Simulation summary

compound, symmetry, case, theory, remark, result, measured
CrH2, Fm-3m, -, r2SCAN, not the ground state, N(E) within ~0.2 eV of EF 0.290 states/eV per atom; average vF 4.566 10⁵ m/s; spin polarization near EF 26.44 %; maximum local spin moment 2.551 μB, -
PCoO3, "P4mm, No. 99", at p = 5 GPa, PBE, -, N(E) within ~0.2 eV of EF 0.544 states/eV per atom, -
CuGaO2, "P3m1, No. 156", at the lattice parameters of CuAlO2, PW91, doubtful, N(E) within ~0.2 eV of EF 0.296 states/eV per atom, -
MgLa6Al, "P4/mmm, No. 123", -, PW91, -, N(E) within ~0.2 eV of EF 1.287 states/eV per atom, -
θ-CuGa2, "P4/mmm, No. 123", (001) plane strained biaxially by -1.5%, vdW-DF-cx, -, N(E) within ~0.2 eV of EF 0.260 states/eV per atom; average vF 11.11 10⁵ m/s; strain energy per atom 3.982 meV/atom; average in-plane stress (tensile positive) -2.689 GPa, -
B1 ZrN, -, (001) plane strained biaxially by -0.75%, r2SCAN, -, N(E) within ~0.2 eV of EF 0.320 states/eV per atom; average vF 10.51 10⁵ m/s; strain energy per atom 2.829 meV/atom; average in-plane stress (tensile positive) -4.910 GPa, -
Mn3Ge, "P63/mmc, No. 194", -, r2SCAN, -, N(E) within ~0.2 eV of EF 0.738 states/eV per atom; spin polarization near EF -31.32 %; maximum local spin moment 3.536 μB, "ordered moment 2.2 μB (for Mn, give or take 0.1, at 10 K, by polarised neutron diffraction, on a single crystal)"
ThIrGa, "P-62m, No. 189", -, LDA, -, N(E) within ~0.2 eV of EF 0.624 states/eV per atom, -
MnTe, "P63/mmc, No. 194", (0001) plane strained biaxially by +1.2%, LDA, -, N(E) within ~0.2 eV of EF 1.171 states/eV per atom; average vF 2.403 10⁵ m/s; spin polarization near EF -24.51 %; maximum local spin moment 1.745 μB; strain energy per atom 2.177 meV/atom; average in-plane stress (tensile positive) 1.864 GPa, "unstrained MnTe (NiAs type, P63/mmc): ordered moment 5 μB (for Mn)"
TiMo2Si6, "C222, No. 21", -, LDA, -, N(E) within ~0.2 eV of EF 0.370 states/eV per atom, -
L10 NiFe, P4/mmm, "+3% biaxial strain in the (100) plane, other dimensions held", r2SCAN, -, N(E) within ~0.2 eV of EF 0.602 states/eV per atom; average vF 5.207 10⁵ m/s; spin polarization near EF -57.99 %; maximum local spin moment 2.932 μB, "unstrained NiFe (alloy, Fm-3m): ordered moment 2.6 μB (for Fe, neutron diffuse scattering)"
ZrNbN2, R-3m, -, PBEsol, -, N(E) within ~0.2 eV of EF 0.358 states/eV per atom; average vF 8.478 10⁵ m/s, -
Si4GeC3, "P-43m, No. 215", (001) plane strained biaxially by +3%, r2SCAN, doubtful, N(E) within ~0.2 eV of EF 0.095 states/eV per atom, -
NbTiMoN3, "Amm2, No. 38", "(001)-plane biaxial strain: +1.6%, cell clamped out of plane", optB88-vdW, -, N(E) within ~0.2 eV of EF 0.116 states/eV per atom; strain energy per atom 12.83 meV/atom; average in-plane stress (tensile positive) 12.07 GPa, -
PtNi2, P-3m1, -, LDA, -, N(E) within ~0.2 eV of EF 1.655 states/eV per atom; average vF 2.784 10⁵ m/s; spin polarization near EF -71.66 %; maximum local spin moment 0.707 μB, -
rock-salt LaS, -, -, PBE, -, N(E) within ~0.2 eV of EF 0.578 states/eV per atom; average vF 6.898 10⁵ m/s; isotropically averaged Drude plasma energy 5.684 eV; direction-averaged ρλ 11.25 10⁻¹⁶ Ω m², -
purple gold (AuAl2), -, uniaxial strain ∥ [111]: -1%, PBEsol, -, "N(E) within ~0.2 eV of EF 0.305 states/eV per atom; average vF 10.79 10⁵ m/s; strain energy per atom 0.877 meV/atom; uniaxial stress (+ tensile, − compressive) -1.497 GPa", -
α-Hf, -, -, r2SCAN, -, N(E) within ~0.2 eV of EF 0.664 states/eV per atom, -
TaMo2, "I4/mmm, No. 139", -, PBEsol, -, N(E) within ~0.2 eV of EF 0.421 states/eV per atom; average vF 7.971 10⁵ m/s, -
InSb3SeTe5, "Cm, No. 8", -, PBEsol+D3, doubtful, N(E) within ~0.2 eV of EF 0.216 states/eV per atom, -
CdHfO2Se, "P4/mmm, No. 123", -, PBE, -, N(E) within ~0.2 eV of EF 0.225 states/eV per atom, -
Fe2Si, "P63/mmc, No. 194", -, LAK, -, N(E) within ~0.2 eV of EF 0.691 states/eV per atom; spin polarization near EF -62.77 %; maximum local spin moment 2.616 μB, -
Pd3Ni3GeSi2, "P-6, No. 174", (0001) plane strained biaxially by +0.8%, PBE, -, N(E) within ~0.2 eV of EF 0.242 states/eV per atom, -
zinc-blende GaBi, -, (110) plane strained biaxially by -3%, PBEsol+SOC, -, N(E) within ~0.2 eV of EF 0.132 states/eV per atom, -
Co3NiSiPb, "P3m1, No. 156", uniaxial strain ∥ [0001]: -0.5%, PBEsol, -, "N(E) within ~0.2 eV of EF 1.204 states/eV per atom; spin polarization near EF -44.49 %; maximum local spin moment 0.870 μB; strain energy per atom 0.144 meV/atom; uniaxial stress (+ tensile, − compressive) -0.340 GPa", -
TaTiCrC, "P-3m1, No. 164", at the lattice parameters of TaVCrC, LDA, -, N(E) within ~0.2 eV of EF 0.853 states/eV per atom, -
Ni3Cu3Sn2, Pm, "-3% uniaxial strain along [001], other dimensions held", PBE, -, "N(E) within ~0.2 eV of EF 0.496 states/eV per atom; strain energy per atom 8.705 meV/atom; uniaxial stress (+ tensile, − compressive) -7.050 GPa", -
PbAl2, "Immm, No. 71", -, PBE, -, N(E) within ~0.2 eV of EF 0.482 states/eV per atom; average vF 12.07 10⁵ m/s, -
RuNiBi2, "P-3m1, No. 164", (0001) plane strained biaxially by -0.8%, PBE, -, N(E) within ~0.2 eV of EF 0.693 states/eV per atom; strain energy per atom 1.330 meV/atom; average in-plane stress (tensile positive) -1.243 GPa, -
MnCoNi4Al4, "P4mm, No. 99", (001) plane strained biaxially by +3%, PBEsol, -, N(E) within ~0.2 eV of EF 0.529 states/eV per atom; spin polarization near EF -2.70 %; maximum local spin moment 3.204 μB, -
BaPd2P2, "P4/mmm, No. 123", at p = 1 GPa, LDA, -, N(E) within ~0.2 eV of EF 0.341 states/eV per atom, -
HfTaCN, "R3m, No. 160", -, LAK, -, N(E) within ~0.2 eV of EF 0.269 states/eV per atom; average vF 8.421 10⁵ m/s, -